crystal  symmetry  case  method  remark  result  expt.
Sr12Fe8O27  P-1  -  r2SCAN+U  -  bulk modulus 133 GPa  -
SrCu2O2  #141  -  r2SCAN+rVV10 with independent particles and HSE06's gap, at long wavelengths  -  long-wave birefringence by independent particles 0.057; long-wave refractive index by independent particles 2.24  -
Nb4CrSi3 (301)  #140  -  DFT-r2SCAN  -  surface energy 2.5 J/m2  -
BaCo2Si2O7  #15  -  r2SCAN+U  -  volume 13 Å³/atom  volume 13.22 Å³/atom (diffraction)
CoScTe  #216  -  DFT-PBEsol  -  energy of formation -0.9 eV/atom  -
Hf3AlC2 MAX phase  -  -  r2SCAN+rVV10  -  density 10.72 g/cm³; energy above competing phases 1 meV/atom; cohesive energy 7.46 eV/atom; states at Fermi level 0.22 per eV per atom  density 10.65 g/cm³ (theoretical density from lattice parameters)
SnVO4  Cmmm  (021) surface  DFT-r2SCAN  -  surface energy 0.8 J/m2  -
AgMg2GaS4  I-42m  (110) surface  DFT-r2SCAN  -  surface energy 0.6 J/m2  -
Cu2Ga2Te3Se  #5  -  r2SCAN+rVV10  -  volume 26 Å³/atom  -
Sn(SeO4)2  #15  -  Boltzmann equation in r2SCAN+rVV10  -  share of the lattice thermal conductivity that is tunnelling between modes at 300 K by the Boltzmann equation in r2SCAN 10.04 %; ratio of the best direction's lattice thermal conductivity to the worst's at 300 K by the Boltzmann equation in r2SCAN 4.11; lattice thermal conductivity in its worst direction at 300 K by the Boltzmann equation in r2SCAN 0.88 W/(m K); mean width of the phonons, as a share of their frequency, at 300 K by the Boltzmann equation in r2SCAN 2.43 %; mean lattice thermal conductivity in r2SCAN with dispersion forces at 300 K 1.89 W/(m K)  -
hexagonal SrAl2O4  #173  -  DFT-r2SCAN  -  net moment 0.0 μB/atom  -
Be2TeS  #122  -  HSE06+D3  -  energy of formation -0.8 eV/atom  -
Ra4Ag2O7  P21/c  -  r2SCAN+U  -  volume 18 Å³/atom  -
Hg2GeSiAs4  #82  -  DFT-r2SCAN  -  density 6.72 g/cm³; energy above competing phases 43 meV/atom; cohesive energy 2.64 eV/atom; states at Fermi level 0.00 per eV per atom  -
Ba2SrSb2  #14  -  an independent-particle absorption spectrum (r2SCAN+rVV10, shifted to G0W0's gap)  -  long-wave birefringence by independent particles 0.047; spread of the onset of absorption between polarisations 0.20 eV; long-wave refractive index by independent particles 2.68; electronic permittivity by independent particles 7.20; computed height of the onset of absorption above the band gap 0.08 eV  -
Cr4SnSe8  F-43m  -  Boltzmann equation in r2SCAN  -  share of the lattice thermal conductivity that is tunnelling between modes at 300 K by the Boltzmann equation in r2SCAN 2.33 %; mean width of the phonons, as a share of their frequency, at 300 K by the Boltzmann equation in r2SCAN 0.88 %  -
HfTiSe4  #10  -  r2SCAN+rVV10  -  shear modulus 25 GPa; Young's modulus 62 GPa  -
Zr2WSi2 (201)  #127  -  DFT-r2SCAN  -  surface energy 2.2 J/m2  -
Sr3Ga4  Immm  -  DFT-r2SCAN  -  net moment 0.0 μB/atom  -
Mg5SeS4  #139  -  Boltzmann equation in the hybrid HSE06  -  share of the lattice thermal conductivity that is tunnelling between modes at 300 K by the Boltzmann equation in HSE06 6.75 %; ratio of the best direction's lattice thermal conductivity to the worst's at 300 K by the Boltzmann equation in HSE06 1.46; lattice thermal conductivity in its worst direction at 300 K by the Boltzmann equation in HSE06 5.33 W/(m K); mean width of the phonons, as a share of their frequency, at 300 K by the Boltzmann equation in HSE06 2.44 %; mean lattice thermal conductivity at 300 K by the Boltzmann equation in HSE06 6.98 W/(m K); mean lattice thermal conductivity in HSE06 at 300 K in grains of 20 nm 3.11 W/(m K)  -
BeSO4  I-4  -  r2SCAN+rVV10  -  net moment 0.0 μB/atom  -
hexagonal InGaO3  -  -  r2SCANh  without LO-TO splitting  top optical phonon 688 cm-1  -
Ni3InSn2  #191  -  DFT-PBEsol  -  bulk modulus 127 GPa  -
Ca3Lu4O9 (11-29)  #146  -  DFT-r2SCAN  -  surface energy 1.3 J/m2  -
CoPt3  #221  -  DFT-PBEsol  -  mean spin polarisation of a current that phonons alone scatter 31 %; largest spin polarisation along any direction of a current that phonons alone scatter 31 %; size of the mean spin polarisation of a current that phonons alone scatter 31 %; phonon-limited resistivity at 300 K along the best direction 7.67 μΩ cm  -
PrPd2Au4  #139  -  DFT-r2SCAN  -  energy of formation -0.5 eV/atom  -
TiMo7 (111)  #123  -  DFT-r2SCAN  -  surface energy 3.3 J/m2  -
Y2AlS  #63  -  r2SCAN with the coupling to phonons  -  Sommerfeld coefficient γ in r2SCAN, with any correction for spin-orbit coupling 7.16 mJ/(mol K²)  -
Rh7Ir2 (01-11)  #164  -  r2SCAN+rVV10  -  work function 5.1 eV  -
Ag8In  I4/mmm  (301) surface  DFT-r2SCAN  -  surface energy 0.9 J/m2  -
Ca3Au2Bi2  #65  -  DFT-PBEsol  -  density 8.48 g/cm³; energy above competing phases 20 meV/atom; states at Fermi level 0.34 per eV per atom  -
epsilon-Ti2N  #136  -  DFT-r2SCAN  -  energy of formation -1.4 eV/atom  formation enthalpy -397.4 kJ/mol (handbook value quoted as experimental)